Simulation summary

| crystal | space group | case | theory | remark | result | experimental value |
|---|---|---|---|---|---|---|
| Cu1 In1 | P4/nmm, #129 | - | GGA-PBEsol | - | average DOS within approximately ±0.2 eV of the Fermi level 0.380 states/eV per atom; Fermi-surface average of vF 11.08 10⁵ m/s; unscreened plasma energy averaged over polarisation directions 9.741 eV; ħω_p,ab 9.707 eV; ħω_p,c 9.809 eV; direction-averaged ρλ 6.915 10⁻¹⁶ Ω m² | - |
| Al1 Co2 Nb1 | P4/mmm, #123 | - | GGA-PBEsol | - | frequency of the lowest Γ-point optical mode (negative values denote imaginary frequencies) 166.9 cm-1 | - |
| antiperovskite Sc3InN | Pm-3m | - | r2SCAN meta-GGA | - | calculated E_gap 0.00 eV | - |
| Al1 Ga1 In1 N3 | P3m1, #156 | -1.6% biaxial strain in the (0001) plane | HSE06@PBE | - | calculated lowest direct band-gap energy E_dir 1.914 eV | - |
| macedonite (lead(II) titanate) | - | - | GW (G₀W₀@PBE) | - | calculated E_gap 3.55 eV | - |
| wurtzite magnesium telluride | - | - | GGA-PBE | - | calculated E_gap 2.50 eV | band gap = 3.49 eV (β, wurtzite, direct) |
| Cu1 Ru3 | P-6m2, #187 | - | MACE-MPA-0 (machine-learned potential) | without LO-TO splitting | highest-frequency Γ mode without LO–TO splitting 210 cm-1 | - |
| cubic sodium monosulfide | - | - | GW (G₀W₀@PBE) | - | calculated E_gap 4.22 eV | - |
| NaLi2Rh3O6 | C2/m | - | GGA-PBEsol | - | atomic volume 9.8 Å³ per atom | - |
| zincblende cadmium(II) selenide | F-43m, #216 | - | PBE+D3 | - | calculated E_gap 0.56 eV | band gap = 1.7 eV (zincblende, 300 K) |
| Al1 Cu1 Ir1 | F-43m, #216 | - | DFT-LDA | - | atomic volume 14.5 Å³ per atom | - |
| GaAl2BN4 | I-42m | +1.6% biaxial strain in the (100) plane, other dimensions held | revTPSS | - | conduction-band effective mass 0.41 m₀ | - |
| GaP (gallium monophosphide) | - | at 0.5 GPa | GW (G₀W₀@PBE) | - | calculated lowest direct band-gap energy E_dir 2.722 eV | GaP (zincblende, F-43m) at ambient pressure: smallest direct gap = 2.89 eV (0 K) |
| AlTiC2 | R-3m | - | PET-OMat-S (machine-learned potential) | - | frequency of the lowest Γ-point optical mode (negative values denote imaginary frequencies) 214.8 cm-1 | - |
| Ag1 Au1 I2 | I4/mcm, #140 | - | GGA-PBEsol | - | formation energy from the elements 0.09 eV per atom | - |
| La1 Mg2 | Fd-3m, #227 | on the lattice of LaAl2 | GGA-PBEsol | - | mean nearest-neighbour (NN) spacing 3.013 Å; average Mg-site bond length (6 nearest neighbors) 2.849 Å | - |
| ZnO | F-43m | +1.5% biaxial strain in the (001) plane | RPBE | - | E_strained − E_unstrained 1.701 meV per atom; direction-averaged in-plane stress σip (positive for tension) 1.429 GPa | - |
| antifluorite Na2Se | Fm-3m | - | mBJ | doubtful | mh* (harmonic average over directions) 1.504 m₀ | - |
| antifluorite dirubidium selenide | Fm-3m, #225 | - | GGA-PBEsol | - | conduction-band effective mass 0.31 m₀ | - |
| Al2 P1 Sb1 | R3m, #160 | - | DFT-LDA | - | formation energy from the elements -0.34 eV per atom | - |
| rhombohedral tetraaluminium tricarbide | R-3m, #166 | at 10 GPa | r2SCAN meta-GGA | - | mh* (harmonic average over directions) 0.786 m₀ | - |
| cubic boron monoarsenide | - | +2.4% biaxial strain in the (001) plane | DFT-LDA | - | calculated E_gap 0.64 eV | unstrained BAs (zincblende, F-43m): band gap = 1.83 eV (single crystal, UV-Vis transmission) |
| C2 V1 W1 | P-6m2, #187 | - | r2SCAN meta-GGA | - | formation energy from the elements -0.26 eV per atom | - |
| rocksalt boron monophosphide | - | - | HSE06 hybrid DFT | - | calculated E_gap 0.00 eV | BP (F-43m): band gap = 2.2 eV (powder, optical spectroscopy) |